DFT results

crystal	symmetry	case	functional	remark	result	experiment
Mg4VO5	I4/m, No. 87	-	r²SCANh	-	max. atomic moment 2.20 μB; saturation magnetization 0.00 T; energetic preference for ferromagnetism over the lowest-lying alternative ordering -43 meV per magnetic atom	-
BaNi3Si2	C2/m, No. 12	-	r²SCAN	-	heat of formation -0.44 eV per atom	-
BiOS	I4/mmm, No. 139	neutral Va_S defect	r²SCAN+D4	-	net moment change per monovacancy (ΔM_vac) 0.00 μB	-
Cu3AsS4	I-42m	-	r²SCAN+rVV10	-	heat of formation -0.29 eV per atom	Cu3AsS4 (Pmn21): formation enthalpy = -172.2 kJ/mol (powder, 298 K, EMF)
chalcopyrite MgGeP2	-	-	the study of doping limits (r²SCAN, against HSE06's band edges)	-	p-type pinning energy relative to the VBM 0.39 eV; n-type doping limit (E_CBM − EF) 0.18 eV	-
Ir3Zn	Imm2	-	r²SCAN	-	D_calc 18.99 g cm⁻³; formation energy ΔEcp relative to the most competing phases -2 meV atom⁻¹; E_coh per atom 5.83 eV per atom; DOS at EF 0.44 per eV per atom	-
Sr5Bi2O2	P4/mmm, No. 123	-	r²SCAN+rVV10	-	total magnetic moment per atom 0.00 μB per atom	-
stannite Cu2HgGeTe4	I-42m, No. 121	-	HSEsol	-	volume 27.8 Å^3/atom	-
Gd3Cu3Sb4	I-43d, No. 220	-	r²SCAN	-	volume 22.2 Å^3/atom	-
Sc15TaW16N48	P1, No. 1	-	HSE06	-	calculated VBM–CBM gap 0.00 eV	-
CsCl-type FeAl	-	NSP calculation	r²SCAN	-	volume 11.4 Å^3/atom	FeAl (Pm-3m): volume = 12.32 Å³/atom (diffraction)
CdAl4Sb4S	Imm2, No. 44	-	r²SCAN	-	D_calc 4.32 g cm⁻³; formation energy ΔEcp relative to the most competing phases 14 meV atom⁻¹; E_coh per atom 3.25 eV per atom	-
SiAs4S8	F-43m, No. 216	(210) surface plane	r²SCAN+rVV10	-	ionization potential (IP) 5.46 eV	-
Cs3Tb2Br9	R-3c	(11-20) surface	r²SCAN+rVV10	-	surface energy 0.17 J/m²	-
La3SnO	Pm-3m, No. 221	-	r²SCAN+rVV10	-	total magnetic moment per atom 0.00 μB per atom	-
Mg2Ag5Sn	Pbam, No. 55	-	r²SCAN+rVV10	-	total magnetic moment per atom 0.00 μB per atom	-
CaFeO2	P-42_1m, No. 113	C_i defect	r²SCAN+U	-	net spin moment change of the simulation cell after inserting one carbon atom 2 μB	-
Cd8Zn3PtTe12	P1, No. 1	-	r²SCAN+rVV10	-	G-modulus 15 GPa; Young's modulus of elasticity 40 GPa	-
Sn2O3	R-3, No. 148	-	r²SCAN+rVV10	-	heat of formation -1.67 eV per atom	-
SrAl4O7	C2/c, No. 15	neutral Va_O defect, O-rich	r²SCAN	-	E_form 6.41 eV	-
FeF3	Fd-3m	-	r²SCAN+U	-	K0 59 GPa	FeF3 (R-3c): bulk modulus = 12 GPa (powder, high-pressure energy-dispersive X-ray diffraction)
Cu63Sb	Fm-3m	-	r²SCAN	-	total magnetic moment per atom 0.00 μB per atom	-
CdTi3N2	P6_3/mmc, No. 194	-	r²SCAN	-	heat of formation -1.39 eV per atom	-
K2CuCl5	Pnma, No. 62	-	HSE06	-	calculated VBM–CBM gap 1.17 eV	-
Ag2SnTe3	Cc	(11-2) surface	r²SCAN+rVV10	-	surface energy 0.40 J/m²	-
TbPt2In	P6_3/mmc, No. 194	-	r²SCAN	4f moments left out	total magnetic moment per atom 0.00 μB per atom	-
Fe3Co4	I4/mmm, No. 139	-	r²SCAN	-	max. atomic moment 3.06 μB; saturation magnetization 2.36 T; magnitude of the spin polarisation P at the Fermi energy 25 %; energetic preference for ferromagnetism over the lowest-lying alternative ordering 93 meV per magnetic atom	-
Er2InTe	Cmcm	-	r²SCAN	-	formation energy of the most stable exchange antisite pair 1.02 eV	-
Cu5Au7	C2/m, No. 12	-	r²SCAN	-	volume 15.1 Å^3/atom	-
alpha-SrCN2	Pnma	-	HSE06	-	calculated minimum direct band gap 5.56 eV	-
Pd2SbPo	P-6m2, No. 187	-	r²SCAN+rVV10	with spin-orbit coupling	formation energy ΔEcp relative to the most competing phases 52 meV atom⁻¹	-
YbPtSb	F-43m	-	r²SCAN+rVV10	the magnetic order is undecided	max. atomic moment 0.53 μB; saturation magnetization 0.00 T	-